GaAl<sub>2</sub>PAs<sub>2</sub> in P3m1, point defect Si<sub>As</sub> (next to 4 Al), 1 in 8 by GGA-PBE (remark: doubtful: it includes the strain energy of another functional's geometry) → substitutional energy 2.0 eV
Na<sub>3</sub>Ba<sub>3</sub>Bi<sub>2</sub>P in P-6 by HSE03 → computed energy band gap 1.0 eV
WZ indium(III) phosphide, neutral point defect V<sub>In</sub>, 36-atom cell by HSE06+D3(BJ) → computed widest gap in the density of states around E<sub>F</sub> 0.705 eV, computed energy gap between occupied and unoccupied states 0.365 eV, highest spin moment of any atom 0.271 μB [observed: InP (P63mc): band gap 1.42 eV (nanostructure, 300 K, photoluminescence)]
orthorhombic lead monoxide, point defect Sb<sub>Pb</sub>, 1 in 16 by rVV10 → substitutional energy 0.6 eV
MgZn<sub>2</sub>O<sub>3</sub> in Immm, (0 0 1) slab, 13.5 Å film by GGA-PBE → ionization potential 5.4 eV
AgAlSb<sub>4</sub>O<sub>12</sub> in P2/m, neutral point defect V<sub>Sb</sub> (site 2 of 2), 36-atom cell, from the pure elements by r2SCAN meta-GGA (remark: doubtful: it includes the strain energy of another functional's geometry) → defect formation enthalpy ΔH<sub>f</sub> 9.4 eV
FeCoNi in P3m1, neutral Ni-on-Fe antisite, 27-atom cell by GGA-PBE → average outward displacement of the defect's nearest neighbors -0.009 Å, maximum atomic displacement in the host lattice 0.017 Å
LaAlSi in I41md, Pb substituting for Si, 1 in 10 by MACE-MPA-0 (machine-learned potential) → substitutional energy 1.2 eV
Cd<sub>3</sub>Se<sub>2</sub>Te in P3m1, (11-20) slab, 9.0 Å film by GGA-PBE → electron affinity 4.3 eV
CoWP in Pnma, (0 0 1) slab, 10.0 Å film by vdW-DF → computed energy band gap 0.0 eV
hafnium mononitride in P6<sub>3</sub>mc, (11-20) slab, 3.5 Å film by rev-vdW-DF2 → vacuum work function 3.6 eV [observed: HfN (Fm-3m): work function 3.7 eV]
ordered Ge<sub>0.5</sub>Sn<sub>2.5</sub>N<sub>4</sub> in F-43m, neutral point defect Ge<sub>Sn</sub> (4-fold site), 28-atom cell by HSE06@PBE → computed widest gap in the density of states around E<sub>F</sub> 1.416 eV, computed energy gap between occupied and unoccupied states 1.416 eV